Calculated properties

tetragonal AlCaO4Y (I4mm, No. 107) / AFQMC on the volume (with the RPA's size correction and r²SCAN's curve) / bulk modulus from auxiliary-field quantum Monte Carlo: 180.1 GPa / V_AFQMC: 11.22 Å^3/atom
trigonal CaMg2Sb2 (P-3m1, No. 164) / AFQMC on the volume (with the RPA's size correction) / bulk modulus from auxiliary-field quantum Monte Carlo: 43.9 GPa / V_AFQMC: 28.13 Å^3/atom / relative AFQMC correction to the equilibrium volume: -1.2 %; vs experiment: volume = 28.51 Å³/atom (diffraction)
cristobalite-like BO4P / AFQMC on the volume (with the RPA's size correction) / bulk modulus from auxiliary-field quantum Monte Carlo: 62.7 GPa / V_AFQMC: 10.27 Å^3/atom / relative AFQMC correction to the equilibrium volume: -2.3 %; vs experiment: bulk modulus = 56 GPa (powder, high-pressure X-ray diffraction), volume = 10.38 Å³/atom (diffraction)
calcite-type BGaO3 / AFQMC on the volume (with the RPA's size correction and r²SCAN's curve) / bulk modulus from auxiliary-field quantum Monte Carlo: 217.1 GPa / V_AFQMC: 8.58 Å^3/atom; vs experiment: volume = 8.53 Å³/atom (100 K, diffraction)
ilmenite-type ZnSiO3 (R-3) / AFQMC on the volume (with the RPA's size correction) / bulk modulus from auxiliary-field quantum Monte Carlo: 198 GPa / V_AFQMC: 9.00 Å^3/atom / relative AFQMC correction to the equilibrium volume: 0.4 %; vs experiment: bulk modulus = 216 GPa (ilmenite, static compression XRD); ZnSiO3 (C2/c): volume = 11.05 Å³/atom (diffraction)
tetragonal Ag2BGaS4 (I-4, No. 82) / AFQMC on the volume (with the RPA's size correction) / bulk modulus from auxiliary-field quantum Monte Carlo: 82.6 GPa / V_AFQMC: 18.64 Å^3/atom / relative AFQMC correction to the equilibrium volume: -0.7 %
tetragonal Al2MgS4 (I-4, No. 82) / AFQMC on the volume (with the RPA's size correction) / bulk modulus from auxiliary-field quantum Monte Carlo: 44 GPa / V_AFQMC: 21.81 Å^3/atom / relative AFQMC correction to the equilibrium volume: -1.5 %; vs experiment: Al2MgS4 (Pnma): volume = 19.10 Å³/atom (diffraction)
Ca2(O2)F2 (C2/m) / AFQMC on the volume (with the RPA's size correction) / bulk modulus from auxiliary-field quantum Monte Carlo: 85.3 GPa / V_AFQMC: 13.15 Å^3/atom / relative AFQMC correction to the equilibrium volume: 1.9 %